Computed values

Sc6Sb3As2Te (C2/m)
functional: r²SCAN
Vzz(As): -1.06 ×10²¹ V/m²
ηQ(As): 0.44
magnitude of CQ(As): 7.98 MHz
highest NQR transition frequency for As: 4.11 MHz
Vzz(Te): 2.18 ×10²¹ V/m²
ηQ(Te): 0.69

silver palladium fluoride (AgPdF6) (P-1)
functional: r2SCAN shifted to the HSE06 gap
computed E_onset − Eg: 0.19 eV
energy at which direct absorption first reaches 10 per micrometre: 2.65 eV
direct-transition absorption coefficient α(589 nm): 0.56 per μm
theoretical maximum power conversion efficiency of a 0.5 μm thick solar cell from direct absorption: 18.3 %

La2GeS (I41/amd)
functional: r2SCAN+rVV10
compression modulus: 69 GPa

guanine (C5H5N5O) (P21/c)
functional: r2SCAN+rVV10
Vzz(O): -12.2 ×10²¹ V/m²
ηQ(O): 0.86
magnitude of CQ(O): 7.56 MHz
highest NQR transition frequency for O: 2.05 MHz

Sr3RhTiO7 (I4mm)
functional: r²SCAN
D(EF): 0.18 per eV per atom

vanadium molybdenum oxide (V2MoO6) (P42/mnm)
functional: r2SCAN+U
reflectivity at 450 nm: 22 %
reflectivity at 550 nm: 16 %
reflectivity at 633 nm: 14 %
reflectivity at 650 nm: 15 %

yttrium gold sulfide (YAuS2) (R-3m)
functional: r2SCAN+rVV10
valence-band separation Ev1 − Ev2: 0.00 eV

lanthanum copper gold silicide (LaCuAuSi2) (I-4m2)
functional: r²SCAN
remark: metallic, and in good metals electrons carry most of the heat
B/G: 1.76
longitudinal wave velocity: 4.97 km/s
S-wave velocity VS: 2.83 km/s
mean sound velocity vm: 3.14 km/s
T_Debye: 355 K
minimum lattice thermal conductivity κ_min: 0.85 W/(m·K)

copper uranium chloride (CuUCl6) (C2/m)
functional: r2SCAN+U+rVV10
cell volume per atom: 25.1 Å3/atom

Pu2TcPt3Si4 (P-4m2)
functional: r²SCAN
D(EF) with spin-orbit interaction: 0.74 per eV per atom

intermetallic BaScGa2 (P4/mmm)
functional: r²SCAN
real permittivity ε′ at 633 nm: -3.0
optical dielectric constant (imaginary part, 633 nm): 25

KGe2Te4 (Cm)
functional: r2SCAN+rVV10
computed smallest direct gap including spin–orbit coupling (SOC): 1.01 eV

vacancy-ordered double perovskite Cs2HfCl6
functional: r2SCAN+rVV10
computed smallest direct gap including spin–orbit coupling (SOC): 4.50 eV
experiment: optical gap 5.6 eV (powder, photoluminescence excitation maximum of the intrinsic 375 nm emission)

manganese vanadium chloride (Mn3VCl8) (R-3m)
functional: HSE
computed direct gap Eg^dir: 3.92 eV

SrP (P-62m)
functional: r2SCAN+rVV10
shortest P–P bond length: 2.25 Å
nearest-neighbour bond length d(Sr–P): 3.03 Å

cesium holmium plutonium selenide (Cs2Ho2PuSe6) (C2/m)
functional: r2SCAN+rVV10
remark: 4f levels left out
energy above hull (E_hull): 19 meV atom⁻¹
volumetric mass density: 5.82 g/cm³
non-4f contribution to the total magnetic moment: 0.00 μB per formula unit

La3RhGa3Si2 (P-62m)
functional: r²SCAN
modulus of elasticity in shear: 40.9 GPa
tensile modulus: 104 GPa
Poisson's ratio: 0.28
volumetric mass density: 6.60 g/cm³
bulk modulus under hydrostatic loading: 75.8 GPa
Ranganathan–Ostoja-Starzewski anisotropy index: 1.1

La3FeAlS7 (P63)
functional: r²SCAN
separation of the two highest valence bands in the VBM spin channel: 0.86 eV

sodium yttrium neptunium sulfide (Na4Y3NpS8) (R-3m)
functional: HSE
computed Eg: 1.86 eV

CaCuSbSe3 (P21/m)
functional: r²SCAN
computed direct gap Eg^dir: 0.88 eV
computed fundamental gap including spin–orbit effects: 0.74 eV

RaBAsO5 (P3121)
functional: r²SCAN
Vzz(Ra): -24.0 ×10²¹ V/m²
ηQ(Ra): 0.27
Vzz(B): -0.75 ×10²¹ V/m²
ηQ(B): 0.74
magnitude of CQ(B): 0.738 MHz
highest NQR transition frequency for B: 0.401 MHz

potassium thallium rhenium bromide (KTlReBr6) (P-31c)
functional: HSE
computed direct gap Eg^dir: 2.74 eV

intermetallic Cr2FeIr9 (P4/mmm)
functional: r²SCAN
Cr spin moment magnitude (with SOC): 2.16 μB
Fe spin moment magnitude (with SOC): 3.23 μB
total spin moment M_spin with spin–orbit coupling (SOC): 5.96 μB per formula unit

intermetallic MnPd3Pt2 (Cmmm)
functional: r²SCAN
Fermi-level DOS projected onto Mn 3d orbitals (per eV per Mn atom): 0.19
Fermi-level DOS projected onto Pd 4d orbitals (per eV per Pd atom): 0.88
Fermi-level DOS projected onto Pt 5d orbitals (per eV per Pt atom): 1.00

Mg(H2PO2)2·6H2O (P42/nmc)
functional: r2SCAN+rVV10
electron effective mass in the ab plane: 0.97 m₀
electron effective mass along the c axis: 16 m₀

lanthanum nickel rhodium germanide (LaNiRhGe2) (I-4m2)
functional: r²SCAN
mean Bader effective charge QB of La: 1.56 e
mean Bader effective charge QB of Ni: -0.17 e
mean Bader effective charge QB of Rh: -0.74 e
mean Bader effective charge QB of Ge: -0.33 e

zirconium copper oxide (Zr6CuO) (P-1)
functional: r²SCAN
modulus of elasticity in shear: 54.1 GPa
tensile modulus: 140 GPa
Poisson's ratio: 0.30
volumetric mass density: 6.77 g/cm³
bulk modulus under hydrostatic loading: 114 GPa
Ranganathan–Ostoja-Starzewski anisotropy index: 0.40

NbPS6 (I41/acd)
functional: r2SCAN+rVV10 shifted to the HSE06 gap
index of refraction at 589 nm for light polarized perpendicular to the c-axis: 2.76
refractive index at 589 nm for light polarized along c: 2.83

iridium fluoride (IrF3) (R-3c)
functional: r²SCAN
mean Bader basin volume V_Bader of Ir: 13.6 Å³
mean Bader basin volume V_Bader of F: 11.6 Å³

Na2PdTe2 (Cmc21)
functional: HSE
computed direct gap Eg^dir: 1.64 eV
computed fundamental gap including spin–orbit effects: 0.98 eV
computed smallest direct gap including spin–orbit coupling (SOC): 1.55 eV

intermetallic Y2Ni2Ir5 (R-3m)
functional: r²SCAN
elastic modulus c11: 348 GPa
elastic modulus c12: 183 GPa
elastic modulus c13: 140 GPa
elastic modulus c33: 364 GPa
elastic modulus c44: 75.6 GPa
elastic modulus c14: 15.6 GPa

Ti4TaRh3 (P4/mmm)
functional: r²SCAN
plasma frequency: 4.25 eV
square root of the mean-square Fermi velocity: 3.31 ×10⁵ m/s
bulk resistivity × electron mean free path: 9.76 ×10⁻¹⁶ Ω m²
minimum plasma frequency: 2.49 eV
maximum Drude plasma frequency: 4.90 eV
ρλ along the most favorable axis: 7.54 ×10⁻¹⁶ Ω m²